Calculated properties

PbBaCl₆ (R3̄m); WC; lowest optical phonon at the zone centre (negative if imaginary) -59.13 cm⁻¹
Sn₂ZrBaO₇ (Imma); rigid-ion Morse (force field); lowest optical phonon at the zone centre (negative if imaginary) -90.97 cm⁻¹
SrCa2F6 (I4/mmm), -2% biaxial strain in the (001) plane; GGA-PBE; lowest optical phonon at the zone centre (negative if imaginary) 101.2 cm⁻¹; mean electronic relative permittivity 2.273; long-wavelength refractive index (mean over directions) 1.508; birefringence (extraordinary less ordinary index) 0.013
TiWSeTe₃ (P3m1), at 1 GPa; rev-vdW-DF2; lowest optical phonon at the zone centre (negative if imaginary) 25.40 cm⁻¹
cesium dichloroiodide (R3̄m), +4.5% shear strain between [0001] and [1-100]; PBE+D3; lowest optical phonon at the zone centre (negative if imaginary) 49.72 cm⁻¹
ordered Al₀.₅Ga₀.₅N (P4/mmm); r²SCAN; lowest optical phonon at the zone centre (negative if imaginary) 234.2 cm⁻¹; mean electronic relative permittivity 5.904; vs experiment: Al0.5Ga0.5N (alloy, P63mc): electronic permittivity 4.4 (film, in the basal plane, infrared ellipsometry)
TaNb3As2Bi2 (Cm); PET-OMat-S (machine-learned potential); lowest optical phonon at the zone centre (negative if imaginary) 76.10 cm⁻¹
hexagonal gallium nitride, +1.5% uniaxial strain along [11-20]; GFN1-xTB (tight binding); lowest optical phonon at the zone centre (negative if imaginary) 96.70 cm⁻¹
GeTi3O8 (P312), -3% uniaxial strain along [0001]; GGA-PBEsol; lowest optical phonon at the zone centre (negative if imaginary) -57.75 cm⁻¹
B2 ruthenium aluminide, +1.5% biaxial strain in the (111) plane, other dimensions held; PET-MAD-S 1.6 (machine-learned potential); lowest optical phonon at the zone centre (negative if imaginary) 293.7 cm⁻¹
NiCu2Zn (P4/mmm), +1.5% uniaxial strain along [001]; PET-OMAD-S (machine-learned potential); lowest optical phonon at the zone centre (negative if imaginary) 162.8 cm⁻¹
Ag₂BaO₂ (I4₁/amd); MACE-MPA-0 (machine-learned potential); lowest optical phonon at the zone centre (negative if imaginary) -50.57 cm⁻¹
ordered InGa₀.₅Al₀.₅O₃ (R3); GGA-PBEsol; lowest optical phonon at the zone centre (negative if imaginary) 138.2 cm⁻¹; mean electronic relative permittivity 4.435; long-wavelength refractive index (mean over directions) 2.106; birefringence (extraordinary less ordinary index) -0.067
Al₃P₂As (P3m1); GGA-PBEsol; lowest optical phonon at the zone centre (negative if imaginary) 74.25 cm⁻¹; mean electronic relative permittivity 8.708
ZnBa₂TeO₆ (Fm3̄m), +2% biaxial strain in the (001) plane, other dimensions held; GGA-PBEsol; lowest optical phonon at the zone centre (negative if imaginary) 76.77 cm⁻¹
LiNa₂F₃ (P3̄m1); PET-OMAD-S (machine-learned potential); lowest optical phonon at the zone centre (negative if imaginary) 126.7 cm⁻¹